Crystal, Symmetry, Case, Method, Remark, Result, measured
lanthanum orthoantimonate, "I41/a, No. 88", -, GGA-PBEsol, -, mean electron effective mass 0.46 m_e, -
triclinic double perovskite strontium magnesium molybdate, -, -, r²SCAN, without LO-TO splitting, highest zone-center phonon frequency 823 cm-1, -
AgCd3Ca8, "P422, No. 89", at the lattice parameters of Ca8Zn3Ag, PET-MAD-S 1.6 (machine-learned potential), -, lowest optical phonon at the zone centre (negative if imaginary) 34.54 cm⁻¹, -
GeAlSbSe, "P3m1, No. 156", -, rVV10, -, bulk modulus 30 GPa, -
MgCd3Te4, P3m1, -, HSE06, -, computed smallest direct gap 1.839 eV, -
ordered GaP0.5As0.5, "P3m1, No. 156", "+1.12% shear, axes [11-20] and [1-100]", vdW-DF3-opt2, -, computed band gap 0.70 eV, "unstrained GaP0.5As0.5 (alloy, F-43m): band gap 2.0 eV (300 K)"
Mo2TiWS8, "P-6m2, No. 187", -, HSEsol+SOC, -, computed band gap 0.00 eV, -
ordered Cs1.5Rb0.5Te, "P-4m2, No. 115", -, LDA, -, elastic constant C13 10.45 GPa; elastic constant C33 20.19 GPa; elastic constant C44 3.92 GPa; Poisson's ratio (Hill average) 0.358; longitudinal speed of sound in a polycrystal 2.229 km/s; transverse speed of sound in a polycrystal 1.047 km/s, -
GaBr2I, P-1, at 2 GPa, DD-r²SCANH, -, computed band gap 4.56 eV, -
GaCuRh2, "Fm-3m, No. 225", -, GGA-PBEsol, -, bulk modulus 221 GPa, -
Mg2Zn4SeTe5, P3m1, -, r²SCAN, -, mean electron effective mass 0.19 m_e, -
Mn7Pd, "Fm-3m, No. 225", -, MACE-MPA-0 (machine-learned potential), -, bulk modulus 103 GPa, -
L12 Ni3Pt, -, -, LDA, -, density of states within about 0.2 eV of the Fermi level 1.696 states/eV per atom; mean Fermi velocity 2.502 10⁵ m/s; spin polarisation near the Fermi level -61.26 %; largest spin moment on one atom 0.684 μB, -
YBaCuFeO5, P4mm, -1% uniaxial strain along [001], GGA-PBEsol, not the ground state, "density of states within about 0.2 eV of the Fermi level 0.248 states/eV per atom; spin polarisation near the Fermi level -7.03 %; largest spin moment on one atom 3.206 μB; energy relative to the unstrained cell 0.380 meV/atom; uniaxial stress, positive in tension -0.979 GPa", -
Ga9NAs8, "P31m, No. 157", +0.8% biaxial strain parallel to (10-10), r²SCAN+rVV10, -, "energy relative to the unstrained cell 1.316 meV/atom; mean in-plane stress, positive in tension 1.308 GPa", -
PdAu, "I41/amd, No. 141", at the lattice parameters of PtPd, TM, -, density of states within about 0.2 eV of the Fermi level 0.698 states/eV per atom, -
CuRuMo, "I4mm, No. 107", -, RPA@r²SCAN, -, formation energy 0.17 eV/atom, -
PbZnAsSb, "Cc, No. 9", -, r²SCAN+rVV10, -, volume 29.2 Å³/atom, -
ordered Mg0.4Cd0.2Zn0.4O, "R-3m, No. 166", uniaxial strain ∥ [1-100]: +0.75%, r²SCAN, doubtful: the result may have an error that comes from the set-up or the analysis, mean lattice thermal conductivity at 300 K 6.385 W/(m K); lattice thermal conductivity across the c axis at 300 K 7.208 W/(m K); lattice thermal conductivity along the c axis at 300 K 4.740 W/(m K); mean lattice thermal conductivity at 300 K with a single isotope of each element 6.492 W/(m K), -
Mo3Nb, "P4/mmm, No. 123", -, r²SCAN, doubtful, mean Fermi velocity 7.046 10⁵ m/s, -
ordered Cs0.5Na0.5Cl, "P4/nmm, No. 129", -, HSE06, -, computed smallest direct gap 6.104 eV, -
LaAu2Sn2, I4/mmm, -, HSEsol, -, volume 23.7 Å³/atom, -
ordered Cd0.25Zn0.75S0.25Te0.75, "R3m, No. 160", -, GGA-PBEsol, -, lowest optical phonon at the zone centre (negative if imaginary) 49.36 cm⁻¹, -
MoRb2F4Br2, "I4/mmm, No. 139", -, GGA-PBEsol, doubtful: two programs disagree under PBEsol, largest spin moment on one atom 1.139 μB, -
Al4NP3, Amm2, -, r²SCAN, -, volume 17.6 Å³/atom, -
indium tantalate, "Cmmm, No. 65", -, r²SCAN, -, longest distance from In to its first shell of neighbours 2.224 Å, -
MoZr2S6, "C2/m, No. 12", -, LDA, doubtful, formation energy -1.51 eV/atom, -
ScYCa4S6, "C2/m, No. 12", at the lattice parameters of Ca4YScSe6, MACE-MPA-0 (machine-learned potential), -, lowest optical phonon at the zone centre (negative if imaginary) 63.70 cm⁻¹, -
ZnMgLa2N, "P4/mmm, No. 123", external pressure of 1.5 GPa, GGA-PBEsol, -, density of states within about 0.2 eV of the Fermi level 0.709 states/eV per atom, -
c-boron nitride, -, "under uniaxial strain of +2% in the [001] direction, other dimensions fixed", ωB97X, -, computed smallest direct gap 15.64 eV, "BN (hexagonal (layered), P63/mmc): smallest direct gap 6.42 eV (film, 300 K, photocurrent excitation spectroscopy)"
magnesium scandium selenide, "R-3m, No. 166", -, HSE06+D3(BJ), -, computed band gap 2.34 eV, "MgSc2Se4 (Fd-3m): band gap 2.3 eV (powder, optical absorption)"
TlInK2I6, "R3, No. 146", -, GGA-PBEsol, -, static dielectric constant 11.2, -